Within PBEsol, cuprite-type disilver oxide (ε$_{biax}$ = -0.8% in the (110) plane) (remark: without LO-TO splitting) is found to have an ω$_{max}$(Γ) of 571 cm⁻¹. In experiments on unstrained Ag2O (Pn-3m), the highest zone-centre phonon is 540 cm⁻¹ (powder, 300 K, far-infrared absorption).
Within r2SCAN, B$_2$AlSb$_3$ in I$\bar{4}$m2, tetragonal is found to have a calculated VBM–CBM gap of 0.43 eV.